First-principles data

| compound | symmetry | case | method | remark | result | experimental value |
|---|---|---|---|---|---|---|
| As2PdY2(10-10) surface | P63mc | 3.7 Å film | r²SCAN | - | surface energy γ 1.34 J m⁻² | - |
| Cu2F6La(1 1 0) surface | C2/m | 11.1 Å film | HISS | doubtful: this k-mesh is coarse for a metal | vacuum work function 4.62 eV | - |
| Al9MoNbTa | Cm | neutral Ta on the Al site (next to 8 Al, 3 Mo and 1 Ta), 36-atom cell | r²SCAN | - | N(E) within ~0.4 eV of EF 0.312 states/eV per atom; total spin moment ms of the cell 0.000 μB; largest local magnetic moment (spin contribution) 0.000 μB | - |
| Pd4Sb4Zr3 | I-42m | neutral vacancy on the Sb sublattice (site 1 of 2), 33-atom cell | PBEsol | doubtful: the moment doesn't fit the electron count, so bands are partly filled on this k-mesh | total spin moment ms of the cell 0.603 μB; largest local magnetic moment (spin contribution) 0.074 μB | - |
| V3WZr2 | R-3m | - | HSE06 | - | N(E) within ~0.4 eV of EF 0.990 states/eV per atom; arithmetic mean of the Voigt and Reuss shear moduli 32.75 GPa; polycrystalline Young's modulus (Hill) 92.48 GPa; second-order elastic constant C11 228.2 GPa; second-order elastic constant C12 144.5 GPa; second-order elastic constant C13 137.2 GPa | - |
| BaCoO6Os(11-20) surface | P312 | 7.6 Å film | r²SCAN | - | ionization energy 5.99 eV | - |
| O6SrTa3 | R3m | neutral vacancy on the Sr sublattice, 50-atom cell, from the pure elements | PET-MAD-S 1.6 (machine-learned potential) | - | defect formation enthalpy ΔHf -3.76 eV | - |
| In2Pd(1 0 0) surface | Fddd | 8.2 Å film | HSE06 | - | N(E) within ~0.2 eV of EF 0.319 states/eV per atom | - |
| zinc-blende scandium mononitride | F-43m | - | PBEsol | - | bulk modulus 149 GPa | ScN (Fm-3m): bulk modulus 221 GPa (powder, synchrotron XRD in a diamond anvil cell to 53.9 GPa) |
| Cu6Pd2Sn3 | C2/m | - | r²SCAN | - | N(E) within ~0.4 eV of EF 0.282 states/eV per atom; enthalpy of mixing ΔH_mix from the C2/m end members Pd8Sn3 and Cu8Sn3 -36.89 meV atom⁻¹ | - |
| stannite-type CdCu2SiTe4 | - | Mo replacing Cu, 1 in 8 | r2SCAN+D3(BJ) | doubtful: the moment doesn't fit the electron count, so bands are partly filled on this k-mesh | total spin moment ms of the cell 0.748 μB; largest local magnetic moment (spin contribution) 0.414 μB | - |
| ordered Ta0.5Nb0.5W | Fm-3m | neutral vacancy on the Ta sublattice, 32-atom cell | HSE12s | - | N(E) within ~0.4 eV of EF 0.642 states/eV per atom | - |